Calculated properties

Formula & Symmetry & System & Theory & Result & lab value \\
\hline
O10 S1 Se1 Sn2 & C2 & P = 1.5 GPa & HSE06+BSE & binding energy of the lowest direct exciton 0.922 eV; refractive index at 589 nm with excitons 1.820 & - \\
Sr2CaBr6 & C2/m & - & HSE06+BSE & binding energy of the lowest direct exciton 0.688 eV; refractive index at 589 nm with excitons 1.924 & - \\
CH4N2Se & P4/nmm & P = 2 GPa & G0W0+BSE & binding energy of the lowest direct exciton 1.706 eV; refractive index at 589 nm with excitons 1.819 & - \\
C2H5N3O3 & Cc & P = 2 GPa & HSE06+BSE & binding energy of the lowest direct exciton 2.225 eV; energy of the lowest bright exciton 3.717 eV & - \\
O6 Ta2 Zn1 & C2 & (001) biaxial strain, ε = -2.4% & HSE06+BSE & binding energy of the lowest direct exciton 0.701 eV; energy of the lowest bright exciton 5.264 eV; refractive index at 589 nm with excitons 2.155 & - \\
C1 O1 S1 & R3m & P = 2 GPa & G0W0+BSE & binding energy of the lowest direct exciton 3.215 eV; energy of the lowest bright exciton 7.213 eV; refractive index at 589 nm with excitons 1.730 & C1 O1 S1 (R3m): refractive index 1.574 (film, at 670 nm, 50 K, two-angle laser interferometry) \\
Cu2 O4 Sc1 Y1 & P-3m1 & - & HSE06+BSE & binding energy of the lowest direct exciton 0.505 eV; energy of the lowest bright exciton 3.460 eV; refractive index at 589 nm with excitons 2.377 & - \\
SnSi4O9 & C2 & at 1.5 GPa & G0W0+BSE & binding energy of the lowest direct exciton 0.748 eV; energy of the lowest bright exciton 4.722 eV; refractive index at 589 nm with excitons 1.899 & - \\
C8H5ClN4 & P-1 & - & HSE06+BSE & binding energy of the lowest direct exciton 1.980 eV & - \\
Be1 C1 N2 & I-42d & (001) biaxial strain, ε = -0.75% & HSE06+BSE & binding energy of the lowest direct exciton 1.037 eV; energy of the lowest bright exciton 5.022 eV; refractive index at 589 nm with excitons 1.989 & - \\
Al1 B4 N5 & I-4m2 & (100) biaxial strain, ε = -1.5% & HSE06+BSE & binding energy of the lowest direct exciton 0.380 eV; refractive index at 589 nm with excitons 2.143 & - \\
Al1 Ga1 O8 Ta2 & Cm & - & HSE06+BSE & binding energy of the lowest direct exciton 1.382 eV; energy of the lowest bright exciton 4.963 eV; refractive index at 589 nm with excitons 1.990 & - \\
C2 N2 & Pbca & - & G0W0+BSE & binding energy of the lowest direct exciton 4.013 eV; energy of the lowest bright exciton 6.441 eV; refractive index at 589 nm with excitons 1.531 & C2 N2 (Pbca): refractive index 1.462 (film, at 670 nm, 100 K, two-laser interferometry) \\
C3 Cl1 N1 & P2_1/m & P = 3 GPa & HSE06+BSE & binding energy of the lowest direct exciton 1.914 eV; refractive index at 589 nm with excitons 2.104 & - \\
C6H7FO3 & P1 & - & HSE06+BSE & binding energy of the lowest direct exciton 2.490 eV; refractive index at 589 nm with excitons 1.653 & - \\
ilmenite-type ZnTiO3 & R-3 & +1% uniaxial strain along [0001], other dimensions held & HSE06+BSE & binding energy of the lowest direct exciton 0.414 eV; energy of the lowest bright exciton 4.447 eV; refractive index at 589 nm with excitons 2.393 & - \\